[DFT (LDA)] La4Ni3O8 (space group I4/mmm): net magnetic moment = 0.0 μB/atom
[DFT-PBEsol] MnCr2Se4 (space group P-1), -2% biaxial strain in the (001) plane: longest distance from Mn to its first shell of neighbours = 2.592 Å, strain normal to the (001) plane = 1.758 %
[DFT (LDA)] HfMnPdRh (space group F-43m, cubic): formation energy = -0.4 eV/atom
[AM05] TiZnGa2 (space group P4/mmm, tetragonal): theoretical band gap = 0.0 eV
[DFT (r2SCAN)] Mn7S3Te4 (space group Imm2, orthorhombic) (remark: not the ground state): density = 4.251 g/cm³, mean distance to the nearest neighbour = 2.571 Å, lattice constant a = 4.273 Å, lattice constant b = 30.60 Å, lattice constant c = 5.922 Å, mean distance from the Mn site to its 4 nearest neighbours = 2.630 Å
[hybrid DFT (HSE06)] Al5AsSb4 (space group R3m, rhombohedral), 3 GPa: lattice constant a = 4.228 Å, lattice constant c = 51.86 Å, density = 4.324 g/cm³, mean distance to the nearest neighbour = 2.566 Å, shortest distance from As to its first shell of neighbours = 2.438 Å, longest distance from As to its first shell of neighbours = 2.535 Å
[DFT (r2SCAN)] Ni7Ge (space group Fm-3m) (remark: without LO-TO splitting): highest zone-center phonon frequency = 311 cm-1
[DFT-PBEsol] RbCsI2O6 (space group Pm): transverse speed of sound in a polycrystal = 1.781 km/s, elastic Debye temperature = 220.8 K
[DFT (r2SCAN)] ZnCdSSe (space group Cm, monoclinic), 0.5 GPa: static dielectric constant = 9
[rVV10] F (space group C2/m): lowest optical phonon at the zone centre (negative if imaginary) = 69.15 cm⁻¹
[r2SCAN+D3(BJ)] Hf3SSe2Te3 (space group P3m1), -1.5% biaxial strain in the (0001) plane: density of states within about 0.2 eV of the Fermi level = 0.178 states/eV per atom, mean in-plane stress, positive in tension = -1.694 GPa
[rSCAN] Mg3BN3 (space group P63/mmc): energy relative to the P4/mmm structure = -52.41 meV/atom
[DFT (r2SCAN)] Ca2SF2 (space group P-3m1, trigonal): volume = 17 Å³/atom
[DFT (r2SCAN)] Pb2SeTe (space group P4/nmm, tetragonal): theoretical smallest direct gap = 0.701 eV; vs experiment: PbSe0.5Te0.5 (alloy, Fm-3m): band gap = 0.3 eV (300 K, optical gap)
[hybrid DFT (HSE06)] CsCl-type CoSi (space group Pm-3m, cubic) (remark: without LO-TO splitting): highest zone-center phonon frequency = 279 cm-1; vs experiment: CoSi (P213): highest zone-centre phonon = 420 cm⁻¹ (single crystal, infrared reflectivity)
[DFT (r2SCAN)] HgTl2Cl2 (space group I4/mmm, tetragonal): volume = 36 Å³/atom